First-principles data

1. Ge₃SiO₈ (Immm), uniaxially strained by -2.4% along [100]: LDA volume 9 Å³ per atom
2. PtCoAl2 (P4/mmm): LDA calculated band gap 0.0 eV
3. β-trimagnesium diarsenide (P3̄m1): PET-OMAD-S (machine-learned potential) volume 21 Å³ per atom; vs experiment: Mg3As2 (Pn-3m): volume 22.70 Å³/atom (diffraction)
4. CdGePAs (R3m): PET-OMAD-S (machine-learned potential) (remark: without LO-TO splitting) highest zone-center phonon 294 cm⁻¹